Simulation summary

* C10ZnMn2O10 [P-1]: rVV10 hole effective mass (harmonic mean over directions) 4.574 m₀, Hill-averaged shear modulus G_H 6.42 GPa, modulus of elasticity (Hill average) 16.41 GPa, ν_H 0.278
* Ca5Pb4Al [P4/mmm]: rev-vdW-DF2 (remark: doubtful: it includes the strain energy of another functional's geometry) E_form -0.48 eV/atom
* TiVSn2S8 [P-3m1]: rVV10 unit cell dimension a 3.578 Å, c-axis lattice parameter 23.05 Å, density 3.851 g/cm³, average nearest-neighbour interatomic distance 2.521 Å, shortest bond length from V to its first coordination sphere 2.452 Å, maximum first-shell V–neighbour separation r_max 2.452 Å
* Zn3BeN2O [P4/mmm]: r²SCAN second-order elastic constant C33 283.3 GPa, second-order elastic constant C44 34.88 GPa, ν_H 0.365, polycrystalline longitudinal sound velocity 6.112 km s⁻¹, isotropic aggregate V_S 2.817 km s⁻¹, θ_D^el 437.0 K
* RhAgNiAl5 [P3m1], at 4 GPa: HSE12s electronic DOS in a window of about ±0.2 eV centered on the Fermi energy 0.187 states/eV per atom
* FeZnPb2O6 [R3], +1.5% uniaxial strain along [0001]: SOGGA electronic DOS in a window of about ±0.2 eV centered on the Fermi energy 0.247 states/eV per atom, spin polarization around the Fermi energy -33.11 %, maximum local spin moment 3.696 μ_B
* carbon dioxide (CO2) [I-42d]: Hartree-Fock calculated band gap 20.35 eV
* Ta3O8 [Pmma], -1.5% uniaxial strain along [010]: SevenNet-l3i5 (machine-learned potential) volume 13.7 Å³/atom; vs expt.: unstrained Ta3O8 (Pmma): volume = 13.02 Å³/atom (diffraction)
* RbKAuAs [P2_1/m]: SOGGA (remark: doubtful: it includes the strain energy of another functional's geometry) E_form -0.40 eV/atom
* Hf4SnSe8Te2 [P3m1]: HSE06 (remark: doubtful: it includes the strain energy of another functional's geometry) E_form -1.19 eV/atom
* MgHg2Te3 [Cc]: PBEsol Hill-averaged shear modulus G_H 12.96 GPa, modulus of elasticity (Hill average) 35.05 GPa, ν_H 0.353, polycrystalline longitudinal sound velocity 2.950 km s⁻¹, isotropic aggregate V_S 1.407 km s⁻¹
* CaZn2As2 [P4/nmm]: r²SCAN+rVV10 R at 589 nm 42.51 %, optical constant n at 589 nm 3.356, Im(ñ) at 589 nm 2.092, optical constant n at 193 nm 1.186, Im(ñ) at 193 nm 1.894
* CuAgHgSiSe2Te2 [C2]: r²SCAN E_form -0.23 eV/atom
* Ta4W5 [I4/mmm]: MACE-MPA-0 (machine-learned potential) (remark: without LO-TO splitting) highest phonon wavenumber at q = 0 (without LO–TO splitting) 179 cm^-1
* TiCoSi [Pnma], +2% uniaxial strain along [100]: r²SCAN volume 12.9 Å³/atom
* Pd8Tl [I4/mmm]: GFN1-xTB (tight binding) (remark: without LO-TO splitting) highest phonon wavenumber at q = 0 (without LO–TO splitting) 160 cm^-1
* Pd6Cu2B [Fm-3m], +3% biaxial strain in the (001) plane: LDA electronic DOS in a window of about ±0.2 eV centered on the Fermi energy 0.596 states/eV per atom
* WSnS4 [Pmmn]: r²SCAN electronic DOS in a window of about ±0.4 eV centered on the Fermi energy 0.317 states/eV per atom
* Hf5ZrC2P2 [Amm2], +3% biaxial strain in the (100) plane: vdW-DF-C09 electronic DOS in a window of about ±0.2 eV centered on the Fermi energy 0.399 states/eV per atom
* ZrNb5Ir2 [P-4m2]: SevenNet-l3i5 (machine-learned potential) incompressibility 201 GPa
* MgSnP2O8 [C2/m], +0.5% biaxial strain in the (010) plane: MACE-MPA-0 (machine-learned potential) volume 12.1 Å³/atom
* Mg2AgCl5 [Cmcm]: PBEsol volume 22.5 Å³/atom
* Sn3S2Te4 [P3m1], +4.5% uniaxial strain along [11-20], other dimensions held: vdW-DF-C09 electronic DOS in a window of about ±0.2 eV centered on the Fermi energy 0.354 states/eV per atom
* MgHg4SeTe4 [Imm2], on the lattice of CdHg4SeTe4: PBEsol calculated band gap 0.00 eV
* C4O2Se4 [P2_1/c]: DD-RSH-CAM+SOC calculated band gap 4.58 eV
* Ba2Mg2As2O [I4/mmm]: MS-PBEl hole effective mass (harmonic mean over directions) 0.502 m₀
* fluorine (F) [I4/m], at 8 GPa: DSH calculated band gap 11.36 eV
* TaAl2O4 [Imma], on the lattice of TaGa2O4: r²SCAN electronic DOS in a window of about ±0.4 eV centered on the Fermi energy 0.450 states/eV per atom
* AlBN2 [P-6m2]: r²SCAN+rVV10 volume 12.2 Å³/atom
* In8As3Sb5 [R3m]: PBEsol E_form -0.10 eV/atom
* Co2PtAl4 [R3m], R3m order with 50% unlike pairs: PBEsol volume 13.6 Å³/atom
* scandium phosphide (ScP) [P-6m2], +1.5% uniaxial strain along [11-20]: HSE06 electronic DOS in a window of about ±0.2 eV centered on the Fermi energy 0.060 states/eV per atom